Task: estimate the CHGNet 0.3.0+D3(BJ) (machine-learned potential) result for MgAgP (Pnma).
Answer: atomic volume 16.9 Å³ per atom

Task: estimate the DFT-PBE result for ScSn3Si4 (Pm-3m) ((001) plane strained biaxially by -1.5%).
Answer: atomic volume 21.8 Å³ per atom

Q: What does PBEsol0 give for Be3ZnSe4 (R3m)?
A: The theoretical smallest direct gap is 4.557 eV.

Q: What does DFT-HSE06 give for Cs4PdNiBi4 (C2/m)?
A: The theoretical smallest direct gap is 1.301 eV.

Task: estimate the DFT-HSE06 result for In2ScAlN4 (I-4) (on the lattice of In2GaAlN4).
Answer: theoretical smallest direct gap 3.259 eV

Q: What does DFT-PBEsol give for MgZnSiO4 (Imma) ((001) plane strained biaxially by -0.8%)?
A: The unit-cell edge length a is 5.584 Å, the length of lattice vector b is 5.713 Å, the c lattice constant is 8.593 Å, the D_calc is 4.404 g/cm³, the mean NN distance is 1.852 Å and the shortest Zn–neighbor distance in the first coordination shell is 2.024 Å.

Q: What does DFT-PBEsol give for GaAlO3 (Cm) ((001) plane strained biaxially by -1.5%)?
A: The conduction-band effective mass is 0.32 m_e.

Q: What does DFT-r2SCAN give for AgPt3Au2 (C2) (+0.8% biaxial strain in the (001) plane)?
A: The unit-cell edge length a is 4.962 Å, the length of lattice vector b is 8.634 Å, the c lattice constant is 4.835 Å, the D_calc is 18.36 g/cm³, the mean NN distance is 2.792 Å and the shortest Ag–neighbor distance in the first coordination shell is 2.818 Å.

Task: estimate the DFT-PBE result for ErFe2Co2B (Cmm2).
Answer: ΔHf -0.28 eV/atom

Q: What does DFT-r2SCAN give for alpha-nickel(II) sulfide (P6_3/mmc) ((11-20) plane strained biaxially by -1.2%) (remark: doubtful)?
A: The avg. Fermi velocity vF is 3.659 10⁵ m/s.

Task: estimate the PET-MAD-S 1.6 (machine-learned potential) result for SnGeTe2 (C2/m) (R-3m order).
Answer: atomic volume 29.5 Å³ per atom

Q: What does MACE-MPA-0 (machine-learned potential) give for CoRuAl2 (P4/mmm) (-3% uniaxial strain along [001])?
A: The energy difference ΔE with respect to the unstrained lattice is 12.02 meV per atom and the tension-positive uniaxial stress is -10.66 GPa.

Q: What does DFT-PBE give for FeCu (R-3m)?
A: The density of states within about 0.2 eV of the Fermi energy is 0.875 states/eV per atom, the avg. Fermi velocity vF is 3.712 10⁵ m/s, the spin polarization near the Fermi level is -41.40 % and the largest single-site spin moment (m_max) is 2.327 μ_B.
As measured, Fe0.5Cu0.5 (alloy, Fm-3m) has an ordered moment of 2.35 μB (for Fe, low-temperature saturation magnetization).

Q: What does SCAN give for B2 titanium aluminide (remark: doubtful: it includes the strain energy of another functional's geometry)?
A: The ΔHf is -0.31 eV/atom.
In experiments on TiAl (P4/mmm), the formation enthalpy is -72.7 kJ/mol.

Q: What does PET-MAD-S 1.6+D3(BJ) (machine-learned potential) give for HfPtSi (F-43m)?
A: The minimum optical phonon frequency ω_min at the Γ point (imaginary modes negative) is 187.9 cm^-1.

Q: What does DFT-PBEsol give for Pb2MgSSe2 (Immm)?
A: The unit-cell edge length a is 4.055 Å, the length of lattice vector b is 5.969 Å, the c lattice constant is 12.44 Å, the D_calc is 6.937 g/cm³, the mean NN distance is 2.791 Å and the shortest Se–neighbor distance in the first coordination shell is 2.724 Å.

Q: What does DFT-PBEsol give for Ca2AgBiO4 (Pmc2_1)?
A: The D_calc is 6.630 g/cm³, the mean NN distance is 2.222 Å, the unit-cell edge length a is 3.328 Å, the length of lattice vector b is 11.64 Å, the c lattice constant is 5.963 Å and the mean distance d_avg of the 5 nearest atoms from the Ca site is 2.402 Å.

Task: estimate the DFT-PBEsol result for Ba2FeNbO6 (P4/mmm) (remark: not the ground state).
Answer: atomic volume 13.2 Å³ per atom

Q: What does rVV10 give for alpha-tin selenide (+1.2% [001]/[100] shear strain)?
A: The energy difference ΔE with respect to the unstrained lattice is 0.153 meV per atom and the σ_shear is 0.140 GPa.

Q: What does DFT-PBE give for CaAu2ZrSe4 (Imm2) (lattice fixed to that of SrAu2ZrSe4)?
A: The mean NN distance is 2.654 Å and the mean distance d_avg of the 5 nearest atoms from the Ca site is 2.970 Å.

Q: What does PET-OMat-S (machine-learned potential) give for Sc3InN4 (C2/m) (-0.75% uniaxial strain along [001])?
A: The atomic volume is 11.8 Å³ per atom.

Task: estimate the DFT-PBE result for WTi2VO8 (Pmmm) (-1.5% uniaxial deformation along [100]).
Answer: magnetic moment 0.15 Bohr magnetons per atom

Q: What does PBE+D3 give for ordered CdSe0.5Te0.5 (P3m1) ((0001) plane strained biaxially by +1.5%)?
A: The energy difference ΔE with respect to the unstrained lattice is 2.674 meV per atom and the average in-plane normal stress (+ tensile, − compressive) is 1.024 GPa.

Task: estimate the DFT-PBE result for K3RbSeS4 (R3m).
Answer: atomic volume 32.5 Å³ per atom

Q: What does DFT-PBE give for BaSnSTe (Pmm2)?
A: The atomic volume is 35.8 Å³ per atom.

Q: What does DFT-PBE give for omega-phase titanium (+1% [11-20] uniaxial strain, lateral dimensions fixed)?
A: The mean NN distance is 2.706 Å, the shortest Ti–neighbor distance in the first coordination shell is 2.643 Å and the distance from titanium to the furthest atom in its first coordination sphere is 3.017 Å.

Q: What does SevenNet-l3i5 (machine-learned potential) give for Hf8C5 (R-3m)?
A: The ΔHf is -0.82 eV/atom.

Q: What does DFT-PBEsol give for Ag2NiSn (Fm-3m)?
A: The minimum optical phonon frequency ω_min at the Γ point (imaginary modes negative) is 107.2 cm^-1.

Task: estimate the DFT (LDA) result for B2 CdAu (Pm-3m).
Answer: density of states within about 0.2 eV of the Fermi energy 0.248 states/eV per atom and avg. Fermi velocity vF 15.33 10⁵ m/s

Task: estimate the GLLB-SC result for a two-dimensional structure of aluminum chloride (AlCl3) (isotropic in-plane strain of +2%) (remark: doubtful).
Answer: conduction-band effective mass 1.74 m_e

Q: What does DFT-PBE give for Ti3MoSi3Ge (Pm)?
A: The shortest Mo–neighbor distance in the first coordination shell is 2.572 Å and the distance from molybdenum to the furthest atom in its first coordination sphere is 2.787 Å.

Q: What does vdW-DF2 give for SrSc2ZrO6 (R32)?
A: The theoretical E_gap is 3.15 eV.